Simulation summary

trigonal IrLiKCl6 (P312, #149)
functional: MACE-MPA-0 (machine-learned potential)
atomic volume: 28.6 A^3/atom

tetragonal La4PSe3 (I4/mmm, #139)
functional: r2SCAN
enthalpy of formation: -2.19 eV atom⁻¹

Ti4SnSe6Te4 (P3m1)
functional: r²SCAN+rVV10
atomic volume: 25.4 A^3/atom

tetragonal PdPt2Co (P4/mmm, #123)
functional: LDA
density of states N(E) averaged over approximately EF ± 0.2 eV: 1.159 states/eV per atom
average Fermi velocity: 3.659 10⁵ m/s
spin polarization ratio near the Fermi energy: -18.76 %
largest single-site spin moment (m_max): 1.880 Bohr magnetons

trigonal HgSiSe (P3m1, #156)
functional: PBEsol
bulk modulus B: 46 GPa

tetragonal Cd2Au2ScY (P4/mmm, #123), biaxially strained by -3% in the (110) plane
functional: LDA
calculated bandgap energy: 0.00 eV

tetragonal NbNiGe2 (P4/nmm, #129), ferromagnetic order
functional: LDA
magnetic moment per atom: 0.00 Bohr magnetons per atom

cubic TlNp3 (Pm-3m, #221)
functional: r2SCAN
enthalpy of formation: 0.04 eV atom⁻¹

monteponite (cadmium oxide)
functional: LDA
density of states N(E) averaged over approximately EF ± 0.2 eV: 0.211 states/eV per atom
average Fermi velocity: 2.378 10⁵ m/s
G_VRH: 58.88 GPa
E_Hill: 157.8 GPa
elastic modulus C11: 258.5 GPa
elastic modulus C12: 118.0 GPa

rhombohedral Pb4MgS5 (R-3m, #166), -0.5% uniaxial deformation along [11-20]
functional: HSE06
cell length c: 50.99 Å
density ρ: 6.838 g/cm^3
average nearest-neighbor distance: 2.881 Å
distance from magnesium to the closest atom in its first coordination shell: 2.716 Å
longest Mg bond length in the first coordination shell: 2.737 Å
average Poisson strain: 0.162 %

monoclinic W5Cr2 (C2/m, #12), biaxially strained by -2.4% in the (010) plane
functional: r2SCAN
longest W bond length in the first coordination shell: 3.152 Å
perpendicular strain ε⊥ along the (010) normal: 1.922 %

tetragonal InCuCo (I4mm, #107)
functional: HISS
atomic volume: 13.8 A^3/atom

hexagonal V3N (P-6m2, #187), fixed Mn3N cell
functional: HSE06
density of states N(E) averaged over approximately EF ± 0.2 eV: 0.712 states/eV per atom
average Fermi velocity: 3.270 10⁵ m/s

triclinic AlCuSSe (P1, #1), ordered P1 structure with 58% unlike-atom pairs
functional: PBEsol
remark: doubtful: it relaxed to a cell whose proportions differ from the given one's by over 8%
enthalpy of formation: -0.71 eV atom⁻¹

orthorhombic Li2O (lithium oxide) (Pnma, #62)
functional: r²SCAN-L
remark: doubtful
directional harmonic mean hole mass ⟨1/mh*⟩⁻¹: 1.609 mₑ

triclinic AuSc3O6 (P-1, #2)
functional: MACE-MPA-0 (machine-learned potential)
bulk modulus B: 136 GPa

Sb2O3 (P-421c)
functional: PBEsol
remark: doubtful
directional harmonic mean hole mass ⟨1/mh*⟩⁻¹: 1.644 mₑ

cubic ordered SrTe0.75S0.25 (Pm-3m, #221), +1% uniaxial deformation along [001]
functional: PBEsol
density ρ: 4.632 g/cm^3
average nearest-neighbor distance: 3.237 Å
distance from tellurium to the closest atom in its first coordination shell: 3.237 Å
longest Te bond length in the first coordination shell: 3.273 Å
average Poisson strain: -0.110 %

cubic NiMoTi2 (Fm-3m, #225)
functional: r2SCAN
density of states N(E) averaged over approximately EF ± 0.2 eV: 0.489 states/eV per atom
average Fermi velocity: 3.492 10⁵ m/s

wolframite-type magnesium tungstate (P2/c, #13), -0.5% uniaxial deformation along [010]
functional: r2SCAN
remark: doubtful: two programs disagree under PBEsol
directional harmonic mean hole mass ⟨1/mh*⟩⁻¹: 2.451 mₑ

orthorhombic IrCuMo4WTa (Pmm2, #25), biaxially strained by +2% in the (010) plane
functional: r2SCAN
mean in-plane stress σ∥ (positive = tensile): 9.996 GPa

cubic Zn7Ta (Fm-3m, #225), +3% uniaxial deformation along [111]
functional: r2SCAN
density of states N(E) averaged over approximately EF ± 0.2 eV: 0.257 states/eV per atom
stress along the uniaxial loading direction (positive for tension): 4.368 GPa

MnFe4Pd2Ni (P4/mmm), -1.2% uniaxial strain along [100]
functional: r2SCAN
atomic volume: 12.9 A^3/atom

triclinic C14H30Cl2N4O8 (P1, #1), at p = 2 GPa
functional: rVV10
atomic volume: 7.6 A^3/atom
measured: C14H30Cl2N4O8 (P1) at ambient pressure: volume 8.63 Å³/atom (293 K, diffraction)